DFT results

crystal; space group; case; functional; remark; result; experiment
CrMoN2; P4/mmm; -; PBEsol; -; "density of states within about 0.2 eV of the Fermi level 0.744 states/eV per atom; mean Fermi velocity 3.788 10⁵ m/s; spin polarisation near the Fermi level 7.67 %; largest spin moment on one atom 2.270 μB"; -
Ga2AlPSe3; Cm, monoclinic; using the Ga2AlAsSe3 cell parameters; PBEsol; -; mean electron effective mass 0.12 m_e; -
HgZn5STe3Se2; Pm, monoclinic; -; r2SCAN; -; theoretical band gap 0.8 eV; -
Ge2HgS2Te; P-3m1; -; HSE06; doubtful; theoretical band gap 0.4 eV; -
Rb2AgBiF6; Fm-3m, cubic; using the Rb2AgYF6 cell parameters; WC; -; theoretical band gap 2.4 eV; -
HfTaNb4B8; C2/m, monoclinic; (001)-plane biaxial strain: +2.25%; r2SCAN; -; volume 11 Å³/atom; -
Sr2Mg2SiGa; P21/m, monoclinic; -; vdW-DF-cx; doubtful: it includes the strain energy of another functional's geometry; formation energy -0.4 eV/atom; -
Pb2HgSeTe2; I4/mmm, tetragonal; -; LAK; -; density of states within about 0.2 eV of the Fermi level 0.155 states/eV per atom; -
CdInAlSe4; I-4, tetragonal; -; SevenNet-0 (machine-learned potential); -; "elastic constant C44 19.85 GPa; Poisson's ratio (Hill average) 0.265; longitudinal speed of sound in a polycrystal 3.011 km/s; transverse speed of sound in a polycrystal 1.704 km/s; elastic Debye temperature 183.5 K"; -
SeS; P1, triclinic; (001)-plane biaxial strain: +1%; HSE06+D3; -; "theoretical smallest direct gap 3.111 eV; energy relative to the unstrained cell 0.080 meV/atom; mean in-plane stress, positive in tension 0.117 GPa"; -
Al2O3; Pbca, orthorhombic; -; GW (G0W0@PBE); -; theoretical band gap 8.2 eV; Al2O3 (phase not stated): band gap 8.85 eV (perpendicular orientation)
TaW2Ti4V2; C2/m; -; PBEsol; -; "density of states within about 0.2 eV of the Fermi level 1.367 states/eV per atom; shear modulus (Hill average) 60.54 GPa; Young's modulus (Hill average) 162.5 GPa; Poisson's ratio (Hill average) 0.342; longitudinal speed of sound in a polycrystal 5.029 km/s; transverse speed of sound in a polycrystal 2.463 km/s"; -
LuTaO4; Cmc21, orthorhombic; -; optPBE-vdW; -; hole mass (harmonic mean over directions) 1.883 m_e; -
CsCl-type CoSi; Pm-3m; -3% biaxial strain in the (001) plane; PBEsol; doubtful; energy relative to the unstrained cell -4.644 meV/atom; -
Ag6SbNbS8; P-4m2, tetragonal; -; BEEF-vdW; -; theoretical smallest direct gap 1.476 eV; -
CaPdF5; Immm, orthorhombic; -; r2SCAN; -; density of states within about 0.2 eV of the Fermi level 0.149 states/eV per atom; -
CdGe2Br6; C2/m, monoclinic; -; LDA; -; hole mass (harmonic mean over directions) 1.308 m_e; -
Ru4CuAl5; P4/mmm, tetragonal; +3% strain applied along the [100] axis; LDA (VWN); -; density of states within about 0.2 eV of the Fermi level 0.594 states/eV per atom; -
Rb2MgGeS4; I-42m, tetragonal; -; TASK; -; mean electron effective mass 1.02 m_e; -
NbCu; P4/nmm, tetragonal; -; SevenNet-l3i5 (machine-learned potential); doubtful: the cell is unstable against strain in DFT; bulk modulus 155 GPa; -
BaTa2Se2S4; Cm, monoclinic; at 1 GPa; HSE06; -; "longest distance from Ta to its first shell of neighbours 2.827 Å; change in volume -2.283 %"; -
C10H8Br2Cl2Bi2Pt; P-1, triclinic; -; HSE06+D3(BJ); -; formation energy 0.1 eV/atom; -
post-perovskite MgGeO3; Cmcm; -0.5% biaxial strain in the (001) plane; LDA; -; theoretical smallest direct gap 2.991 eV; unstrained MgGeO3 (Pbca): optical gap 5.68 eV (polycrystal, 295 K, diffuse reflectance)
Ga6PAs5; C2, monoclinic; -; PBEsol; without LO-TO splitting; highest zone-center phonon frequency 346 cm-1; -